Compound & Symmetry & Case & Theory & Remark & Result & experiment \\
\hline
AuIn$_3$As$_2$Te$_2$ & P$\bar{4}$m2, no. 115 & P = 2 GPa & r2SCAN & - & average volume per atom 29.9 A^3/atom & - \\
indium gallium antimonide In$_5$GaSb$_6$ & P3m1, no. 156 & - & B3PW91 & - & calculated minimum direct energy gap 0.372 eV & - \\
gold copper fluoride AuCuF$_6$ & R$\bar{3}$, no. 148 & - & HSE06 & doubtful & calculated minimum direct energy gap 0.791 eV & - \\
barium iridium oxide Ba$_2$IrO$_4$ & I4/mmm, no. 139 & +1.2% [100]/[001] shear strain & optB88-vdW & - & DOS within ~0.2 eV of E$_F$ 0.565 states/eV per atom; total energy per atom referenced to zero strain 0.283 meV/atom; shear stress σ$_s$ 0.512 GPa & - \\
gamma′-TiNi$_3$ & - & - & SevenNet-0 (machine-learned potential) & - & average volume per atom 11.7 A^3/atom & TiNi3 (P63/mmc): volume 11.67 Å³/atom (diffraction) \\
ZrAuZn2 & Fm-3m & - & SCAN+rVV10 & - & DOS within ~0.2 eV of E$_F$ 0.452 states/eV per atom; ⟨v$_F$⟩ 4.905 10⁵ m/s & - \\
SnPbSi$_2$Te$_6$ & P312, no. 149 & - & r²SCAN+rVV10 & - & lowest q = 0 optical phonon frequency ν$_{opt}$ (minus sign if imaginary) 27.78 1/cm & - \\
intermetallic SrIrRh & Imma, no. 74 & - & MACE-MPA-0 (machine-learned potential) & without LO-TO splitting & highest phonon wavenumber at q = 0 (without LO–TO splitting) 188 1/cm & - \\
AlSiTe$_3$ & C2/m, no. 12 & - & r²SCAN+rVV10 & - & lowest q = 0 optical phonon frequency ν$_{opt}$ (minus sign if imaginary) 67.71 1/cm & - \\
intermetallic WNiCuAl & F$\bar{4}$3m, no. 216 & - & MS2 & - & DOS within ~0.2 eV of E$_F$ 0.934 states/eV per atom; ⟨v$_F$⟩ 2.854 10⁵ m/s & - \\
CsRbH$_2$S$_2$ & Pm, no. 6 & +0.75% equibiaxial strain in (100) & PET-OMat-S (machine-learned potential) & - & average volume per atom 30.5 A^3/atom & - \\
In$_5$AlN$_4$As$_2$ & P3m1, no. 156 & - & MGGAC & - & DOS within ~0.4 eV of E$_F$ 0.123 states/eV per atom & - \\
MgIn$_2$GeN$_4$ & I$\bar{4}$, no. 82 & - & PBEsol & - & bulk modulus B 145 GPa & - \\
Ta3Ge5As & C2 & - & PET-OMat-S (machine-learned potential) & - & ΔH$_f$ -0.21 eV/atom & - \\
cesium potassium sulfide CsK$_3$S$_2$ & P$\bar{4}$m2, no. 115 & - & PBEsol & - & direction-averaged n(0) 1.822; birefringence (n$_e$ − n$_o$) 0.004 & - \\
BaO$_7$Te$_2$Zn & Ama2 & P = 5 GPa & DD-r²SCANH & - & calculated minimum direct energy gap 4.565 eV & - \\
Ge2Te3Se & Cm & - & HSE06+D3(BJ) & - & ΔH$_f$ -0.02 eV/atom & - \\
niobium diboride (NbB$_2$) & I4$_1$/amd, no. 141 & - & optB88-vdW & - & DOS within ~0.2 eV of E$_F$ 0.336 states/eV per atom & - \\
HfZrCu & P4/mmm & on the lattice of HfTiCu & LDA & - & DOS within ~0.2 eV of E$_F$ 0.509 states/eV per atom & - \\
Na$_2$HOCl & P2$_1$/m, no. 11 & - & HSE06 & - & calculated energy gap 5.65 eV & - \\
Sn2CGe & I-42d & - & mBEEF & - & calculated energy gap 0.00 eV & - \\
half-Heusler LiCaP & F-43m & - & r²SCAN+D3(BJ) & - & average volume per atom 22.4 A^3/atom & - \\
lithium copper bismuth sulfide LiCu$_2$BiS$_4$ & I$\bar{4}$2m, no. 121 & - & HSE06 & doubtful & calculated minimum direct energy gap 0.250 eV & - \\
SnPbCl2I2 & P-1 & - & rVV10 & - & average volume per atom 35.6 A^3/atom & - \\
WMo$_3$SSe$_7$ & P3m1, no. 156 & P = 3 GPa & evGW0@r²SCAN & - & calculated energy gap 0.89 eV & - \\
Sb2O5 & C2/c & - & r²SCAN+D3(BJ)-ATM & - & average volume per atom 11.4 A^3/atom & volume 11.37 Å³/atom (diffraction) \\
intermetallic W$_3$Mo & Cmmm, no. 65 & - & r2SCAN & - & average volume per atom 15.9 A^3/atom & - \\
MgCdZnTe3 & R3m & - & r2SCAN & - & calculated energy gap 1.53 eV & - \\
intermetallic YCu$_4$Zn$_2$ & I4/mmm, no. 139 & (001) in-plane biaxial strain of +2.25%, no out-of-plane cell relaxation & SevenNet-0 (machine-learned potential) & - & total energy per atom referenced to zero strain 9.989 meV/atom; direction-averaged in-plane stress σ$_{ip}$ (positive for tension) 4.494 GPa & - \\
intermetallic CrPt$_4$ & I4/m, no. 87 & - & MS0 & not the ground state & DOS within ~0.2 eV of E$_F$ 1.245 states/eV per atom; spin polarization P close to the Fermi level 20.80 %; max. atomic spin moment m$_s$ 2.843 Bohr magnetons & - \\
BaZrO3 & I4/mcm & +4.5% shear strain between [110] and [001] & HSE06 & - & calculated minimum direct energy gap 4.551 eV & unstrained BaZrO3 (cubic perovskite, Pm-3m): smallest direct gap 5.3 eV (Gamma-Gamma) \\
lanthanum gallium selenide LaGaSe$_2$ & P2$_1$, no. 4 & P = 1 GPa & HSE06 & - & calculated minimum direct energy gap 1.252 eV & - \\